Task: estimate the r²SCAN result for CaNiAs2 (space group Cmcm).
Answer: V/N 18.7 Å^3/atom

In the lab, Zn3V2O8 (Cmce) shows a band gap of 2.96 eV (powder, UV-vis absorption edge with integrating sphere).
Q: What does HSE06 give for α-Zn3V2O8?
A: The calculated bandgap is 4.33 eV.

Task: estimate the r²SCAN result for the La3Th3Si4(010) surface (space group Amm2).
Answer: electron work function 2.76 eV

Q: What does r²SCAN give for the (101) surface of NbMoC (space group Fdd2)?
A: The surface formation energy is 2.64 J/m2.

Q: What does rev-vdW-DF2 give for Ge2Te3 (space group P-31m)?
A: The V/N is 32.3 Å^3/atom.

Task: estimate the AFQMC on cohesion (against r²SCAN+rVV10) result for ScInSe2 (space group R-3m).
Answer: AFQMC correction to the cohesive energy -0.13 eV per atom

Task: estimate the r²SCAN's harmonic phonons, and in part a learned potential's expansion of a structure that it relaxed and DFT didn't result for CdAlSbTe (space group R3m).
Answer: zero-point renormalisation (ZPR) of the bandgap using r2SCAN phonons -64 meV, ΔEg(300 K) vs. the clamped-nuclei gap (r²SCAN phonons) -163 meV and slope of Eg(T) near 300 K with phonons from r2SCAN -0.453 meV/K

Task: estimate the PBEsol+DMFT at 600 K, paramagnetic result for Ca2RuIrO6 (space group P2_1/c) (double counting: following, bands: pbesol, kelvin: 600).
Answer: energy gap from paramagnetic DMFT 0.4 eV, long-lived local magnetic moment (DMFT) 2.35 Bohr magnetons and instantaneous on-site magnetic moment m_inst (DMFT) 2.66 Bohr magnetons

Task: estimate the r²SCAN+rVV10 result for the Sb2Se2S(201) surface (space group Pnma).
Answer: surface formation energy 0.27 J/m2

Q: What does r²SCAN+DMFT at 600 K, paramagnetic give for MgTaN2 (space group I4_1/amd)?
A: The DFT+DMFT mass enhancement factor is 1.07, the Sommerfeld parameter γ per f.u. in dynamical mean-field theory (DMFT) is 1.9 mJ/(mol K²), the instantaneous on-site magnetic moment m_inst (DMFT) is 1.52 Bohr magnetons, the long-lived local magnetic moment (DMFT) is 0.04 Bohr magnetons and the energy gap from paramagnetic DMFT is 0.0 eV.

Q: What does an optimally tuned hybrid (PBE-based) give for β-Ca3Al2N4?
A: The calculated smallest vertical gap minus fundamental gap at the optimally tuned hybrid level is 0.00 eV, the short-range HFX fraction αSR (tuned) is 21.9 % and the second central moment of the Wannier function used in the tuning procedure is 1.65 Å².

Task: estimate the AFQMC on the volume (with the RPA's size correction) result for orthorhombic MgGeN2.
Answer: auxiliary-field QMC bulk modulus B 156.7 GPa, AFQMC equilibrium volume 11.82 Å^3/atom and ΔV/V (AFQMC − DFT) 0.7 %